Computed values

formula	space group	case	functional	result	measured
(NH4)3KSn4F12	R3	-	HSE06	computed lowest direct bandgap 4.86 eV; computed band gap in the presence of spin-orbit coupling 4.85 eV	-
SrSc₂Hf₄S₁₂	#162	-	a fit to the RPA's screening (on r2SCAN's bands)	screening wave vector 1.26 Å⁻¹	-
PbVO₃(OH)	#7	-	HSE06	computed band-gap energy 3.69 eV	-
ScGaS₃	#159	-	r2SCAN+rVV10	sliding energy barrier 0.45 meV/Å²	-
TmAl₂Ge₂	#164	-	r2SCAN	mass density 6.07 g/cm³; decomposition energy (negative if stable) -6 meV per atom; DOS at E_F 0.26 per eV per atom	-
VOF₃ (vanadium oxytrifluoride)	#44	(010)-oriented surface	HSE06, as a correction to r2SCAN+rVV10	HSE06 ionization potential 11.31 eV; hybrid-functional (HSE06) electron affinity at the most stable facet 6.50 eV	-
Sc3ThTiCN4	C2/m	-	r2SCAN	net magnetic moment μ 0.00 μB per atom	-
Co₂Mn₄O₁₁	#2	-	r2SCAN	mass density 5.57 g/cm³; decomposition energy (negative if stable) 29 meV per atom; E_coh 4.93 eV atom⁻¹	-
BeThO3	Pm-3m	-	r2SCAN	computed band-gap energy 3.27 eV	-
PdGeTeO6	P312	-	HSE06	computed lowest direct bandgap 3.45 eV	-
Mo2SiS6	Cmm2	(010) surface	r2SCAN+rVV10	surface energy per unit area 0.10 J m-2	-
GeN	#194	-	r2SCAN+rVV10	cell volume per atom 13.1 Å³/atom	-
Ba₄Lu₆O₁₃	#45	-	r2SCAN	mass density 7.88 g/cm³; decomposition energy (negative if stable) 64 meV per atom; E_coh 6.54 eV atom⁻¹	-
Tl2W2O7	P21/c	-	r2SCAN	computed band-gap energy 2.35 eV	-
Fe₂RuRh₃Sn₂	#224	-	r2SCAN	cell volume per atom 14.9 Å³/atom	-
KMgAlH6	P-31c	-	r2SCANh	computed band-gap energy 4.24 eV	-
Ti₂WC₂N	#194	-	r2SCAN	bulk modulus B 318 GPa	-
wurtzite gallium phosphide(101̄0) slab	-	-	RPBE	RPBE adsorption energy of H 0.39 eV	-
Cu₂Al₂Te₃S	#5	-	r2SCAN+rVV10	net magnetic moment μ 0.00 μB per atom	-
Ag₈Ru₈O₂₇	#2	-	r2SCAN	E_form -0.61 eV atom⁻¹	-
Cd₂Ta₂O₇ (cadmium pyrotantalate)	#227	-	r2SCAN+U	mass density 8.27 g/cm³; decomposition energy (negative if stable) -24 meV per atom	-
RbH	Pm-3m	-	HSE06	computed lowest direct bandgap 4.34 eV	RbH (Fm-3m): optical gap = 4.91 eV (at an unstated temperature, by optical transmission)
RbZn2GaS4	C2/c	-	r2SCAN	E_form -1.12 eV atom⁻¹	-
4H-indium arsenide(213̄0) slab	#186	-	r2SCAN+rVV10	surface energy per unit area 0.70 J m-2	InAs (F-43m): surface energy = 0.43 J/m² (single crystal, (110) face, indentation)